formula & symmetry & case & theory & remark & result & observed \\
\hline
rhombohedral arsenic & - & uniaxially strained by +3% along [11-20] & rVV10 & - & cell volume per atom 23.9 Å3/atom & unstrained As (R-3m): volume = 21.33 Å³/atom (78 K, diffraction) \\
Ti7Cr6 & R-3m & - & DFT (PBEsol) & - & enthalpy of formation 0.00 eV/atom & - \\
SnPt2S4Se2 & P3m1, #156 & biaxially strained by +0.75% in the (0001) plane & rev-vdW-DF2 & - & cell volume per atom 20.7 Å3/atom & - \\
La2Zr2SiO9 & C2/m, #12 & - & DFT (PBEsol) & - & enthalpy of formation -3.41 eV/atom & - \\
MgLi2SnS4 & I-42m, #121 & - & hybrid DFT (HSE06) & doubtful & direction-averaged hole mass m_h (harmonic mean) 0.766 mₑ & - \\
CaCuAuGeS4 & C2, #5 & - & PET-OMAD-S+D3(BJ) (machine-learned potential) & without LO-TO splitting & ω_max(Γ) 409 cm-1 & - \\
Rh4Ir & R-3m & - & PET-OMat-S (machine-learned potential) & - & lowest optical phonon frequency at Γ (imaginary shown as negative) 75.60 cm-1 & - \\
Cu2CrGeSe4 & I-42m, #121 & biaxially strained by +3% in the (001) plane & BLYP & - & calculated VBM–CBM gap 0.00 eV & - \\
Pd2CuSn & P4/mmm & - & vdW-DF3-opt1 & without LO-TO splitting & ω_max(Γ) 205 cm-1 & - \\
HfCr4In3 & P4/mmm & - & DFT (PBEsol) & - & magnetic moment per atom 1.26 μ_B/atom & - \\
In3Al2PSb4 & C2 & +1.5% biaxial strain in the (001) plane & DFT (r2SCAN) & - & calculated lowest direct band-gap energy E_dir 0.692 eV & - \\
TaW6Al & R-3m & - & PET-OMat-S (machine-learned potential) & - & bulk modulus B_0 254 GPa & - \\
PtCd7 & Fm-3m, #225 & - & DFT (r2SCAN) & - & mean nearest-neighbor separation 3.036 Å; lattice parameter a 8.587 Å; average distance from the Cd site to its 12 nearest neighbors 3.036 Å & - \\
monoclinic FeNbO4 & P2/c & +2% biaxial strain in the (001) plane & DFT (PBEsol) & doubtful: the gap is so narrow that the bands may be inverted & direction-averaged hole mass m_h (harmonic mean) 1.048 mₑ & - \\
Ni7Al & Fm-3m, #225 & - & OFR2 & - & magnetic moment per atom 0.38 μ_B/atom & - \\
Ba2Mg4GaSn3 & P-4m2 & +1.5% uniaxial strain along [001], other dimensions held & DFT (r2SCAN) & - & mean nearest-neighbor separation 3.062 Å; minimum first-shell distance around Ga 2.895 Å; largest Ga–ligand distance in the first coordination shell 2.895 Å & - \\